Computed values

Q: What does PBEsol give for Rb2CdF2Br2 in I4/mmm?
A: The computed direct band gap is 3.288 eV.

Task: estimate the PET-OMAD-S (machine-learned potential) result for SnGe3 in P-4m2 (-0.5% biaxial strain in the (001) plane).
Answer: volume per atom 25.5 Å3/atom

Q: What does SevenNet-0 (machine-learned potential) give for V3B2 in P4/mbm?
A: The formation energy from the elements is -0.74 eV per atom.
In experiments on it, the formation enthalpy is -303.76 kJ/mol (298 K).

Q: What does PBEsol give for Cs2Li2HfSe4 in C222?
A: The static relative permittivity is 8.8.

Task: estimate the PBEsol+SOC result for β-PdCu.
Answer: DOS within ~0.2 eV of E_F 0.989 states/eV per atom and avg. Fermi velocity v_F 2.953 10⁵ m/s

Task: estimate the DD-r²SCANH result for FrBe2BO3F2 in R32.
Answer: computed band-gap energy 9.95 eV

Q: What does rVV10 give for ZrWS4 in P2/m?
A: The DOS within ~0.2 eV of E_F is 0.571 states/eV per atom, the modulus of rigidity (Hill average) is 29.94 GPa, the Hill-averaged Young's modulus is 73.60 GPa and the ν (Hill average) is 0.229.

Task: estimate the PET-MAD-S 1.6 (machine-learned potential) result for LaPdGa2Al4 in P4/mmm.
Answer: bulk modulus B 85 GPa

Q: What does LDA give for SrIr5 in P6/mmm?
A: The computed band-gap energy is 0.00 eV.

Q: What does vdW-DF2 give for Ti2WSi6 in C222 (remark: doubtful: it includes the strain energy of another functional's geometry)?
A: The formation energy from the elements is -0.06 eV per atom.

Task: estimate the HSE06+D3 result for TeCl3 in Cm.
Answer: volume per atom 32.4 Å3/atom

Q: What does r²SCAN give for SrAg2S2 in I4_1/amd (uniaxial strain ∥ [110]: +2%)?
A: The computed direct band gap is 2.410 eV.

Task: estimate the r²SCAN result for CdZn3Te2Se2 in Pmm2 (remark: doubtful).
Answer: reciprocal of the direction-averaged inverse hole effective mass 0.262 m0

Task: estimate the HSEsol result for BeCd3Te4 in I-42m.
Answer: computed band-gap energy 1.87 eV

Task: estimate the PBEsol result for AlIn3PAsSb2 in Cm (remark: doubtful: the gap is so narrow that the bands may be crossed or inverted).
Answer: computed band-gap energy 0.02 eV

Task: estimate the PBEsol result for zinc-blende cupric oxide (uniaxial strain ∥ [110]: -2.4%) (remark: without LO-TO splitting).
Answer: maximum zone-center phonon frequency (no LO-TO splitting) 333 cm-1
Experiment gives unstrained CuO (monoclinic tenorite, C2/c) a highest zone-centre phonon of 633.5 cm⁻¹ (powder, in situ Raman).